DFT results

zinc-blende CoN by CHGNet 0.3.0 (machine-learned potential) => volume 10 Å³ per atom
Ni1 O6 Sr1 Te1 in P312 by PBEsol => heat of formation -1.6 eV/atom
C6H14Fe2N4O4Te2 in P-1 by r2SCAN+rVV10 => hole effective mass (harmonic mean over directions) 1.583 mₑ
Mn1 Ni1 Sn1 in P6_3/mmc by r2SCAN-L => density of states within about 0.2 eV of the Fermi energy 0.600 states/eV per atom, spin polarization around the Fermi energy -38.42 %, maximum local spin moment 3.401 μ_B
MgCdZnSe3 in P63mc, at 3 GPa by evGW0@r2SCAN => calculated E_g^dir 2.596 eV, median energy of optical transitions 7.147 eV
C26H16O2 in P21/c, +3% biaxial strain in the (010) plane by r2SCAN+D3(BJ) => volume 10 Å³ per atom [experiment: unstrained C26H16O2 (P21/c): volume 10.26 Å³/atom (296 K, diffraction)]
Al5 Co1 Ta1 in P4/mmm, on the lattice of HfCoAl5 by PBEsol+DMFT => max. long-lived d moment (PM state) 0.055 μ_B, maximum instantaneous local moment of a d shell 1.300 μ_B, QP mass enhancement 1.057
Au6 Sb1 Ta1 in P4/mmm by HSE06 => lowest optical phonon frequency at Γ (imaginary shown as negative) 36.65 cm^-1